Calculated properties

crystal, symmetry, system, method, remark, result, measured
Sr6CSeCl6, P4/mmm, -, GAM, -, "C44 13.72 GPa; Poisson's ratio (Hill) 0.249; speed of sound (longitudinal, polycrystalline) 4.263 km s⁻¹; transverse acoustic velocity vT in polycrystalline form 2.464 km s⁻¹; Debye temperature from elastic wave velocities 259.0 K", -
Bi2 Ca1 O6 Ti1, "P-6m2, hexagonal", -, DFT-r2SCAN, doubtful: two programs disagree under PBEsol, calculated band gap 0.48 eV, -
Na2LaYS4, P2/m, -, DFT-r2SCAN, doubtful, directional harmonic mean hole mass ⟨1/mh*⟩⁻¹ 1.354 m₀, -
AgAlSiTe4, I-4, "+2.4% uniaxial strain along [001], other dimensions held", DFT-HSE06, -, mean nearest-neighbour distance 2.594 Å; smallest first-neighbour distance of silver 2.824 Å; distance from Ag to its farthest first-shell neighbor 2.824 Å, -
Co2 Ni1 Pt1, "Amm2, orthorhombic", -, EAM (force field), -, average volume per atom 11.6 Å3/atom, -
wolframite NiWO4, -, "+4.5% uniaxial strain along [010], other dimensions held", WC, -, largest local magnetic moment (spin contribution) 1.581 μ_B, "unstrained NiWO4 (P2/c): ordered moment 2.25 μB (single crystal, for Ni, single-crystal neutron diffraction)"
Ag3 Ti1 Zr2, "P4/mmm, tetragonal", -, SevenNet-l3i5 (machine-learned potential), -, average volume per atom 19.1 Å3/atom, -
Rb2 S4 Se1 Te1, "P1, triclinic", -2.4% uniaxial strain along [001], DFT-HSE06, -, calculated minimum direct energy gap 2.108 eV; directional harmonic mean hole mass ⟨1/mh*⟩⁻¹ 1.532 m₀; E(ε) − E(0) 0.664 meV per atom; uniaxial stress σ (positive in tension) -0.293 GPa, -